At the r²SCAN level, IrLaGe2 (space group Immm, orthorhombic) shows a mean atomic volume of 20.5 Å^3/atom.

At the r²SCAN level, Ti4InSe8 (space group F-43m, cubic) shows a mean atomic volume of 23.4 Å^3/atom.

At the r²SCAN level, IrSc3 (space group Cmcm, orthorhombic) shows a mean atomic volume of 21.3 Å^3/atom.

According to r²SCAN+U+rVV10, InNiRbBr6 (space group P312, trigonal) has a mean atomic volume of 33.3 Å^3/atom.

At the r²SCAN+rVV10 level, Ba2GeSe5 (space group P2_1/c, monoclinic) shows a mean atomic volume of 29.4 Å^3/atom.

According to r²SCAN+rVV10, tin difluoride (space group P-3m1, trigonal) has a mean atomic volume of 17.5 Å^3/atom. Measurements on SnF2 (P212121) find a volume of 18.11 Å³/atom (diffraction).

According to r²SCAN+rVV10, InLaCs2Cl6 (space group P2_1/c, monoclinic) has a mean atomic volume of 36.0 Å^3/atom.

At the r²SCAN level, Ru2TaSc (space group P4/mmm, tetragonal) shows a mean atomic volume of 15.9 Å^3/atom.

According to r²SCAN, K4U3O16As2 (space group P2_1/c, monoclinic) has a mean atomic volume of 16.7 Å^3/atom.

According to r²SCAN, CdRa3Ge2O8 (space group P-3m1, trigonal) has a mean atomic volume of 16.7 Å^3/atom.

At the r²SCAN level, Ni4LaGe2 (space group R-3m, rhombohedral) shows a mean atomic volume of 15.4 Å^3/atom.

According to r²SCAN, CoScAs2 (space group P4/nmm, tetragonal) has a mean atomic volume of 16.3 Å^3/atom.